rev-vdW-DF2 run on SnPbAuI7 (tin lead gold iodide) in P1, no. 1 finished: volume = 40 Å³ per atom
r2SCAN+D3(BJ) run on InGaSeTe in P3m1, no. 156, -0.5% (0001) biaxial strain finished: volume = 30 Å³ per atom
vdW-DF2 run on SrSnAs (strontium tin arsenide) in P21/m, no. 11 finished: volume = 33 Å³ per atom
PBEsol run on Ti-Au-Al compound TiAuAl in Cmcm, no. 63 finished: volume = 16 Å³ per atom
r2SCAN+D4 run on 15R-ZnS in R3m, +3% biaxial strain in the (0001) plane finished: volume = 20 Å³ per atom [experiment: unstrained ZnS (15-layer polytype, R3m): volume 19.85 Å³/atom (diffraction)]
WC run on RbK2LaBr6 (rubidium potassium lanthanum bromide) in R3, no. 146, +0.5% (0001) biaxial strain finished: volume = 40 Å³ per atom
PBEsol run on Sn2Zn3SSe4 in R3m finished: volume = 21 Å³ per atom
r2SCAN run on KTlGe (potassium thallium germanide) in P-6m2, no. 187 finished: volume = 34 Å³ per atom